Simulation summary

Crystal  Symmetry  Case  Functional  Remark  Result  measured
chalcostibite-type copper antimony diselenide  -  -  r²SCAN  -  density ρ 5.92 g/cc; energy relative to competing phases -11 meV per atom; cohesive energy E_c 3.12 eV per atom  -
Sc8C3O6  P-31m  -  HSE06  -  calculated energy gap 1.20 eV  -
FeO  Immm  -  r2SCAN+U  -  O₂ evolution overvoltage 0.93 V; free energy change from *OH to *O 2.16 eV; ΔG(*OH) 0.58 eV; absolute difference between 1.6 eV and the free energy change of the OH-to-O step 0.56 eV  -
CsAgTe  P-1  -  r2SCAN+rVV10  -  volume 38.5 Å³/atom  -
Ba5Ge2N6  C2/m  -  HSE06 with spin-orbit coupling  -  difference between the direct and fundamental band gaps (HSE06+SOC) 0.06 eV; spin–orbit lowering of the HSE06 gap E_g 0.01 eV  -
ordered In0.8Ga0.2As  P21  -  HSE06  -  magnetization M 0.00 Bohr magnetons per atom  -
Rb2GeTe3O12  P-31m  no spin  r2SCAN+U  -  E_form -1.51 eV per atom  -
InAlO3  Pna21  H_i center  r2SCAN, against HSE06's band edges  -  H⁺ interstitial formation energy at the top of the valence band (chemical potential from H2 gas) -2.60 eV  -
Be13C5N2  C2  interstitial H  the study of a defect in HSE06 (with r2SCAN's lattice and size correction)  -  donor ionisation energy E_C − E_D calculated with HSE06 1.52 eV; HSE06 acceptor ionisation energy of the defect, measured from the top of the valence band 0.73 eV; HSE06-calculated depth ΔE of the deepest defect level from the closer of E_c and E_v 0.73 eV; formation energy of interstitial H⁺ at the valence band maximum (HSE06, relative to H2 gas) 1.24 eV  -
Cu13Ta3Nb9O36  P1  (100) face  r²SCAN  -  γ_surf 0.66 J m⁻²  -
ScP5O14  Pnma  -  r²SCAN  -  volume 11.9 Å³/atom  -
gallium arsenate (GaAsO4)  I-4  -  HSE06  -  calculated minimum direct energy gap 5.98 eV; density ρ 3.44 g/cc  GaAsO4 (hexagonal, P3121): density = 4.2 g/cm³
TlTaNb12O33  Pmmm  -  r²SCAN  -  fraction of the Wulff shape covered by the predominant {hkl} family 81 %; particle flatness (Wulff model) 8.04  -
Na8GdGa5Ge6O24(BH4)2  P-4  -  r²SCAN  the magnetic order is undecided  magnetization M 0.13 Bohr magnetons per atom  -
Li29MgZnO(CN2)15(NH2)  Cm  -  r²SCAN  -  modulus of rigidity (G) 15 GPa; Young's modulus 41 GPa  -
Cs2TaNiAs2  P-4m2  -  r2SCAN+rVV10  -  modulus of rigidity (G) 6 GPa; Young's modulus 17 GPa  -
Sr7Sc16CrSe32  P-1  -  HSEsol  -  calculated energy gap 1.47 eV  -
LiCdInI4  Pnma  -  derived from HSE06, and from the study of doping limits (r2SCAN, against HSE06's band edges)  -  separation of the n-type and p-type Fermi-level pinning energies 0.44 eV  -
Sr8Ru15As16  P-4m2  (001) face, slab: large  RPBE  -  energy of hydrogen adsorption with the revised Perdew–Burke–Ernzerhof (RPBE) functional 0.25 eV  -
CsNa2Th4Mg6P6N4F  I4/mmm  -  r2SCAN+rVV10  -  volume 20.0 Å³/atom  -
Te2O5  P21  -  r²SCAN  -  volume 14.2 Å³/atom  volume = 13.85 Å³/atom (diffraction)
SrCa2GeI2  C2  -  HSE06  -  calculated energy gap 1.09 eV  -
Ca2BN2H  P21/m  -  r²SCAN  -  magnetization M 0.00 Bohr magnetons per atom  -
Ti10Hg2PbB16  P3m1  -  GGA-PBEsol  -  magnetization M 0.00 Bohr magnetons per atom  -
KHf8C2N8  P2/m  -  r²SCAN  -  E_form -1.64 eV per atom  -
Hf4In2C3  C2/m  no spin  r²SCAN  -  density ρ 11.33 g/cc; cohesive energy E_c 6.73 eV per atom; density of states at the Fermi energy 0.206 per eV per atom  -
Rb2TlBaLa4Ta5O21  C2/m  -  GGA-PBEsol  -  volume 16.7 Å³/atom  -
PbTiO4  P21/c  -  r2SCAN+rVV10  -  density ρ 7.36 g/cc; energy relative to competing phases 55 meV per atom; cohesive energy E_c 5.39 eV per atom  -
ScWN3  R3c  -  r²SCAN  -  density ρ 7.79 g/cc; energy relative to competing phases 50 meV per atom; cohesive energy E_c 6.37 eV per atom  -
MgIn4Sn2Te5I4  P3m1  -  r2SCAN+rVV10  -  density ρ 5.38 g/cc; cohesive energy E_c 2.92 eV per atom  -
BaNi4O8  R-3m  -  r2SCAN+U, with faces that a learned potential relaxed and DFT didn't  -  E_f (5 nm NP, from slabs relaxed by MLIP, not DFT) -1.151 eV per atom  -
Li3Al2SbTe2Br2  I-4m2  -  r2SCAN+rVV10  -  density ρ 3.69 g/cc; energy relative to competing phases 22 meV per atom; cohesive energy E_c 3.36 eV per atom  -